Simulation summary

Crystal; Symmetry; Case; Method; Remark; Highest-frequency Γ mode without LO–TO splitting [cm-1]; lab value
Xe; P6_3/mmc; -; vdW-DF3-opt1; without LO-TO splitting; 50; -
RbAgTe; P6_3/mmc; -; DFT-PBEsol; without LO-TO splitting; 142; -
LaIr; R-3m; lattice parameters set to LaCo values; PET-OMat-S (machine-learned potential); without LO-TO splitting; 163; -
ScAlSi2O7; C2; -; DFT-PBEsol; without LO-TO splitting; 1080; -
Al3As2Sb; P3m1; at 1 GPa; DFT-r2SCAN; without LO-TO splitting; 387; -
CuAu2PdIn; P3m1; -; SevenNet-0 (machine-learned potential); without LO-TO splitting; 190; -
NaBaSF; P4/nmm; -; PET-MAD-S 1.6 (machine-learned potential); without LO-TO splitting; 333; -
SrC6; R-3m; -; PET-OMat-S (machine-learned potential); without LO-TO splitting; 1424; SrC6 (stage-1 graphite intercalation compound, P63/mmc): highest zone-centre phonon 1510 cm⁻¹ (300 K, micro-Raman)
Ga3AlSb4; Pmm2; -; DFT-r2SCAN; without LO-TO splitting; 322; -
WPt5; P-62m; at 1.5 GPa; DFT-r2SCAN; without LO-TO splitting; 186; -
AgMgBi; C2/m; -; DFT-PBEsol; without LO-TO splitting; 240; -
Ba3In2O6; I4/mmm; +2% uniaxial strain along [110], other dimensions held; DFT-PBEsol; without LO-TO splitting; 558; -
Ca6STeSe4; C2/m; -; DFT-r2SCAN; without LO-TO splitting; 256; -
Fr4Na4Te3Se; I4mm; +3% uniaxial strain along [110]; DFT-HSE06; without LO-TO splitting; 178; -
TlInS; Cmcm; -; PET-MAD-S 1.6 (machine-learned potential); without LO-TO splitting; 205; -
Nb3As; Pm-3n; -; PET-OMat-S (machine-learned potential); without LO-TO splitting; 243; -
Li3SbS4; P-43m; -; DFT-PBEsol; without LO-TO splitting; 399; -
Sc2InGaO6; P-3m1; -3% strain applied along the [0001] axis; DFT-HSE06; without LO-TO splitting; 695; -
SrInAs; P3m1; -; PET-OMat-S (machine-learned potential); without LO-TO splitting; 155; -
InSb-I; -; +1.2% strain applied along the [001] axis; DFT-r2SCAN; without LO-TO splitting; 173; unstrained InSb (zinc blende, F-43m): highest zone-centre phonon 180 cm⁻¹ (Raman spectroscopy)
BaMgAg2Au; Imm2; -; PET-MAD-S 1.6 (machine-learned potential); without LO-TO splitting; 203; -
TiSe3; Cmcm; on the lattice of TiS3; rVV10; without LO-TO splitting; 312; -
Ba2AgP; R-3m; -; DFT (LDA); without LO-TO splitting; 202; -
LuInSe2; R3m; -1% (0001) biaxial strain; DFT-HSE06; without LO-TO splitting; 169; -
SnGeSi; C2/m; -1.6% (100) biaxial strain; PET-OMAD-S (machine-learned potential); without LO-TO splitting; 449; -
Al3BN4; P-43m; at 1.5 GPa; r²SCAN+D4; without LO-TO splitting; 796; -
RbLaIn2Cl6; R3; +1.6% equibiaxial strain in (10-10), other strain components zero; DFT-PBEsol; without LO-TO splitting; 237; -
SnSe2; R-3m; -; optB88-vdW; without LO-TO splitting; 233; -
Ba3MoO6; C2/m; -; DFT-r2SCAN; without LO-TO splitting; 759; -
Ba2NaIn; Fm-3m; -; DFT-PBEsol; without LO-TO splitting; 130; -
MgZrCu4; F-43m; -; DFT-PBEsol; without LO-TO splitting; 314; -
TaV2MoS6; R3; at 5 GPa; DFT-r2SCAN; without LO-TO splitting; 468; -